DFT results

| compound | space group | system | functional | remark | result | experiment |
|---|---|---|---|---|---|---|
| monoclinic LiBiV2O7 | C2, #5 | - | MACE-MPA-0 (machine-learned potential) | - | min. optical phonon freq. at Γ (imag. as negative) 76.30 cm^-1 | - |
| cubic antiperovskite Na3OCl | - | -1% biaxial strain in the (111) plane | TASK | - | average electron effective mass 0.46 m_e | - |
| hexagonal K2VCS | P-6m2, #187 | - | DFT-LDA | - | atomic volume 21.1 Å³ per atom | - |
| tetragonal VWO5 | I4mm, #107 | - | MACE-MPA-0 (machine-learned potential) | without LO-TO splitting | highest Γ-point phonon frequency 914 cm^-1 | - |
| MoTe4Br | - | ultrathin sheet, +1% uniaxial strain in its plane, at right angles to a shortest lattice vector | GGA-PBEsol | - | energy difference ΔE with respect to the unstrained lattice -0.277 meV atom⁻¹; uniaxial membrane stress (negative in compression) -0.092 N/m | - |
| tetragonal Sr2AgCrO4 | P4/mmm, #123 | - | GGA-PBEsol | not the ground state | ρ 5.899 g/cm^3; mean nearest-neighbor separation 2.188 Å; unit cell dimension a 4.079 Å; cell length c 6.751 Å; average Ag-site bond length (4 nearest neighbors) 2.040 Å | - |
| orthorhombic BaSrTi2O6 | Amm2, #38 | +3% biaxial strain in the (001) plane, other dimensions held | HSE06 hybrid DFT | - | calculated Eg^dir 3.816 eV | BaSrTi2O6 (alloy, Pm-3m): smallest direct gap 3.96 eV (film, optical transmittance) |
| CdMnSeTe | R3m | spins alternating (10-10) planes | GGA-PBEsol | - | maximum local spin moment 4.171 Bohr magnetons; energy referenced to the solution from a ferromagnetic initial guess -88.24 meV per Mn atom | - |
| orthorhombic W2O3S3 | Cmm2, #35 | - | GGA-PBEsol | - | unit cell dimension a 7.105 Å; b 8.878 Å; cell length c 6.113 Å; ρ 4.409 g/cm^3; mean nearest-neighbor separation 1.973 Å | - |
| tetragonal RuNiSi2 | P4/mmm, #123 | at 3 GPa | PW91 | - | average DOS within approximately ±0.2 eV of the Fermi level 0.329 states/eV per atom; mean carrier speed at the Fermi energy 4.873 10⁵ m/s | - |
| EuFe6Al6 | Immm | - | PBE+U | - | unit cell dimension a 5.009 Å; b 8.587 Å; cell length c 8.705 Å | - |
| cubic antiperovskite Ca3NP | - | - | DFT-LDA | - | average electron effective mass 0.26 m_e | - |
| AlB7N8 | Imm2 | at 8 GPa | PBE+D3(BJ) | - | unit cell dimension a 2.558 Å; b 22.80 Å; cell length c 4.505 Å; ρ 2.714 g/cm^3; mean nearest-neighbor separation 1.467 Å; minimum distance from Al to its nearest neighbors 1.606 Å | - |
| ZnSiO3 | Ibam | -1% uniaxial strain along [010] | HSE06@PBE | - | calculated E_gap 5.41 eV | - |
| orthorhombic ordered AlP0.25As0.75 | Pmm2, #25 | - | PET-MAD-S 1.6 (machine-learned potential) | without LO-TO splitting | highest Γ-point phonon frequency 412 cm^-1 | - |
| B2 ZrIr | - | - | rVV10 | - | calculated E_gap 0.00 eV | - |